MgCd3Se3Te (space group P3m1)
functional: PBEsol
average volume per atom: 29.3 Å³ per atom

AuNaO2 (space group Cmcm)
functional: PBE
average volume per atom: 16.2 Å³ per atom

Nb2FeAlBa4O12 (space group Amm2), [010] axis strained uniaxially by +4.5%
functional: CHGNet 0.3.0 (machine-learned potential)
average volume per atom: 13.9 Å³ per atom

AlLaBaO4 (space group I4mm)
functional: SevenNet-0 (machine-learned potential)
average volume per atom: 13.9 Å³ per atom

hcp La (space group P63/mmc), +1.6% biaxial strain in the (0001) plane
functional: r²SCAN
average volume per atom: 38.8 Å³ per atom
experiment: unstrained La (Fm-3m): volume 37.13 Å³/atom (diffraction)

PtAgNiAl (space group Pmmm)
functional: PBEsol
average volume per atom: 13.8 Å³ per atom

Cd2LiGe (space group F-43m)
functional: r²SCAN
average volume per atom: 19.5 Å³ per atom

AlBP2 (space group P-62m)
functional: rev-vdW-DF2
average volume per atom: 18.3 Å³ per atom

Al3Cu2Ir (space group Fmm2), P = 3 GPa
functional: PET-MAD-S 1.6 (machine-learned potential)
average volume per atom: 13.4 Å³ per atom

InBN2 (space group P-6m2)
functional: PBE
average volume per atom: 11.9 Å³ per atom

T-phase FeBiO3, under biaxial strain of +3% in the (001) plane
functional: rev-vdW-DF2
average volume per atom: 13.3 Å³ per atom
experiment: unstrained FeBiO3 (R3c): volume 12.36 Å³/atom (296 K, diffraction)

AgCu2Al (space group F-43m), at 3 GPa
functional: PBE
average volume per atom: 13.7 Å³ per atom

ordered W0.5Mo0.5N (space group P3m1), under biaxial strain of +3% in the (10-10) plane
functional: LDA
average volume per atom: 11.7 Å³ per atom

PdPtSbSn (space group P3m1)
functional: PBEsol
average volume per atom: 20.1 Å³ per atom

ZnHgPI (space group Pmm2), under biaxial strain of +1% in the (001) plane
functional: LDA
average volume per atom: 27.2 Å³ per atom

Al8Te2Se3S3 (space group Cm)
functional: r2SCAN+D3(BJ)
average volume per atom: 25.3 Å³ per atom

SnMgO2 (space group P-6m2)
functional: PBE
average volume per atom: 16.0 Å³ per atom

ScInN2 (space group P4/mmm)
functional: r²SCAN
average volume per atom: 12.1 Å³ per atom

ordered Ge0.25Si0.75 (space group P-6m2)
functional: optB88-vdW
average volume per atom: 21.3 Å³ per atom

spinel Rh2MgO4
functional: MACE-MPA-0 (machine-learned potential)
average volume per atom: 11.6 Å³ per atom
experiment: volume 11.08 Å³/atom (diffraction)

Sn2CuAg5 (space group Pm), under biaxial strain of +3% in the (001) plane
functional: PET-OMat-S (machine-learned potential)
average volume per atom: 19.1 Å³ per atom

ordered Si0.5Ge0.5 (space group P3m1)
functional: PBE
average volume per atom: 22.1 Å³ per atom

SrFePb2S6 (space group I-42m)
functional: SevenNet-l3i5 (machine-learned potential)
average volume per atom: 26.5 Å³ per atom

Ru6Ta5Ti (space group P2/m), under biaxial strain of -3% in the (010) plane
functional: MACE-MPA-0 (machine-learned potential)
average volume per atom: 15.4 Å³ per atom

Au7Fe (space group I4/mmm)
functional: PET-OMat-S (machine-learned potential)
average volume per atom: 17.4 Å³ per atom

WTaC2 (space group P4/mmm), under biaxial strain of +2.4% in the (001) plane
functional: PBE
average volume per atom: 11.1 Å³ per atom

4H-SiC (space group P63mc), under biaxial strain of +4.5% in the (0001) plane
functional: Vashishta (force field)
average volume per atom: 10.9 Å³ per atom
experiment: unstrained SiC (27-layer polytype, R3m): volume 10.34 Å³/atom (diffraction)

CuAu-ordered In0.5Ga0.5Sb, under biaxial strain of +1% in the (001) plane
functional: PET-OMAD-S+D3(BJ) (machine-learned potential)
average volume per atom: 30.6 Å³ per atom

rock-salt GeSe (space group Fm-3m), P = 3 GPa
functional: r2SCAN+rVV10
average volume per atom: 21.0 Å³ per atom
experiment: GeSe (Pnma) at ambient pressure: volume 22.57 Å³/atom (diffraction)

SnSiGe2 (space group P-4m2)
functional: PBE
average volume per atom: 25.7 Å³ per atom

Ti2ZrBa3O9 (space group P4mm), [100] axis strained uniaxially by +2%
functional: PBEsol
average volume per atom: 13.5 Å³ per atom

PdNiSi2 (space group Pmc21), -0.8% uniaxial strain along [100]
functional: PET-MAD-S 1.6 (machine-learned potential)
average volume per atom: 13.3 Å³ per atom